DFT results

| crystal | space group | case | experimental value | theory | remark | result |
|---|---|---|---|---|---|---|
| NpOI | P4/nmm | sheet, 1 layer | - | rVV10+SOC | - | maximum atom-resolved spin moment 3.602 μ_B; highest atom-resolved orbital moment m$_L$ in absolute value 2.892 μ_B |
| Zn2VO4 | C2/m | (100) surface, 10.2 Å film | - | DFT (PBEsol) | - | maximum atom-resolved spin moment 0.841 μ_B |
| MnPtCuAl | F-43m, #216 | (110)-oriented surface, 4.2 Å slab | - | vdW-DF-cx | - | maximum atom-resolved spin moment 4.021 μ_B |
| K$_3$NaFe$_2$O$_8$ | P-3m1, #164 | - | - | PBEsol+U | - | maximum atom-resolved spin moment 1.640 μ_B |
| triclinic CuWO4 | P-1 | - | ordered moment 0.67 μB (for Cu) | Hartree-Fock | not the ground state | maximum atom-resolved spin moment 0.950 μ_B |
| CaNi$_2$P$_2$O$_8$ | R-3, #148 | - | - | r²SCAN+rVV10 | - | maximum atom-resolved spin moment 1.696 μ_B |
| Ag$_2$MnGeS$_4$ | I-4, #82 | - | - | WC | - | maximum atom-resolved spin moment 4.272 μ_B |
| Hf$_2$TaTiO$_8$ | C222, #21 | - | - | HSE06 hybrid DFT | - | maximum atom-resolved spin moment 0.883 μ_B |